Simulation summary

* Zr4WN4 (I4/m): vdW-DF3-opt2 computed energy band gap 0.00 eV
* Y5P (R-3m): DFT (r2SCAN) bulk modulus B0 43 GPa
* Pt4GeTe5 (No. 166), +2.4% biaxial strain in the (11-20) plane, other dimensions held: HISS electronic DOS in a window of about ±0.2 eV centered on the Fermi energy 0.393 states/eV per atom
* VGaO2 (No. 166): DFT (r2SCAN) a 2.791 Å, unit cell dimension c 19.53 Å, ρ_calc 5.774 g/cm3, average nearest-neighbor distance ⟨dNN⟩ 2.009 Å
* Ba4In (No. 87): DFT (PBEsol) E_form -0.21 eV per atom
* Tl5AuO2Se (P4/mmm), on the lattice of Cs5AuO2Se: GW (G₀W₀@HSE06) computed energy band gap 0.42 eV
* KCaHf2O6 (Cmmm): GAM mean atomic volume 14.0 Å3/atom
* GeSeTe, 2D slab: PBEsol+SOC electronic DOS in a window of about ±0.2 eV centered on the Fermi energy 0.617 states/eV per atom
* TiMnCo2 (No. 123): MACE-MPA-0 (machine-learned potential) c44 106.5 GPa, Poisson's ratio (Hill) 0.325, polycrystalline longitudinal sound velocity 6.098 km s⁻¹, S-wave velocity of the polycrystalline material 3.106 km s⁻¹, Debye temperature ΘD from the average sound velocity 447.3 K
* CsTaCl3 (No. 194): PET-MAD-S 1.6 (machine-learned potential) E_form -1.44 eV per atom
* Sr4PbO5 (No. 139): TPSSh computed smallest valence-to-conduction band gap at the same k-point 1.383 eV
* Nb4In3 (No. 139), on the lattice of Nb4Al3: DFT (r2SCAN) computed energy band gap 0.00 eV
* NaBa2O6I (Fm-3m): SevenNet-l3i5 (machine-learned potential) G_VRH 44.06 GPa, Hill Young's modulus EH 111.1 GPa, c11 136.2 GPa, c12 47.78 GPa, c44 43.94 GPa, Poisson's ratio (Hill) 0.260
* InZrN2 (No. 227): MACE-MPA-0 (machine-learned potential) S-wave velocity of the polycrystalline material 2.622 km s⁻¹, Debye temperature ΘD from the average sound velocity 372.3 K
* PbCdSe2 (No. 123): DFT (PBEsol) computed energy band gap 0.00 eV
* GeSi5 (No. 156): B3LYP computed smallest valence-to-conduction band gap at the same k-point 2.058 eV
* CrVO4-type AlPO4: G0W0+BSE refractive index at 589 nm including excitonic effects 1.692 [experiment: AlPO4 (berlinite): refractive index 1.529 (at 589 nm, single tabulated index)]
* Zr5Ru4Co (No. 123), at 6 GPa: MS0 (remark: doubtful) electronic DOS in a window of about ±0.2 eV centered on the Fermi energy 0.381 states/eV per atom
* ZrMo2O8 (No. 12), +0.8% uniaxial strain along [001]: DFT (r2SCAN) mh* (harmonic average over directions) 2.261 m₀
* ZnIn2S2TeSe (No. 1): DFT (r2SCAN) mean atomic volume 27.6 Å3/atom
* Pb2CdSSe2 (No. 107), -1.6% biaxial strain in the (001) plane: rMS-RPBEl electronic DOS in a window of about ±0.2 eV centered on the Fermi energy 0.045 states/eV per atom
* Ag3AsO4 (No. 161), -0.5% uniaxial strain along [11-20]: DFT (r2SCAN) computed smallest valence-to-conduction band gap at the same k-point 0.442 eV [experiment: unstrained Ag3AsO4 (P-43n): band gap 1.55 eV (powder, diffuse reflectance)]
* NiWO4 (P2/c), +4.5% uniaxial strain along [010], other dimensions held: DFT (PBEsol) magnetic moment 0.33 μ_B/atom
* C4H4O2 (No. 4): r2SCAN+D3(BJ) (remark: doubtful: two programs disagree under rVV10) mean atomic volume 9.8 Å3/atom [experiment: volume 10.77 Å³/atom (262 K, diffraction)]
* BaPbRuGe2 (I4mm): DFT (PBEsol) (remark: without LO-TO splitting) ω_max(Γ) 233 cm^-1
* BaAgAuSiTe3Se (No. 1): hybrid DFT (HSE06) computed energy band gap 0.94 eV
* AsFI2 (Cm): r2SCAN+D3(BJ) (remark: without LO-TO splitting) ω_max(Γ) 567 cm^-1
* Ti2PdNiSi4 (No. 6), -1.2% uniaxial strain along [010]: PET-OMat-S (machine-learned potential) mean atomic volume 13.8 Å3/atom
* Li2PbGeS3Se (Cc): WC me* 0.37 m₀
* CaSc2TiP4 (No. 10): vdW-DF-cx electronic DOS in a window of about ±0.2 eV centered on the Fermi energy 0.192 states/eV per atom
* Mg2MnCdSeTe3 (No. 6): DFT (r2SCAN) (remark: not the ground state) mean atomic volume 31.8 Å3/atom
* laitakarite (Bi4Se3), +2.4% uniaxial strain along [11-20]: vdW-DF3-opt2 mean atomic volume 30.6 Å3/atom [experiment: unstrained Bi4Se3 (R-3m): volume 30.08 Å³/atom (diffraction)]